| Formula | Space group | Case | Method | Result | experiment |
|---|---|---|---|---|---|
| CdZn3Sn2O8 | No. 166 | - | HSE | calculated lowest direct band-gap energy E_dir 2.002 eV | - |
| NiAu2In | P4/mmm | - | PET-OMat-S (machine-learned potential) | bulk modulus B0 126 GPa | - |
| NO2 | Im-3 | at 3 GPa | HSE06+D3 | volume per atom 11 Å^3/atom | NO2 (Im-3) at ambient pressure: volume = 12.94 Å³/atom (100 K, diffraction) |
| CaGeTe2 | R-3m | - | DFT-LDA | harmonic mean of the directional hole effective masses 0.628 mₑ | - |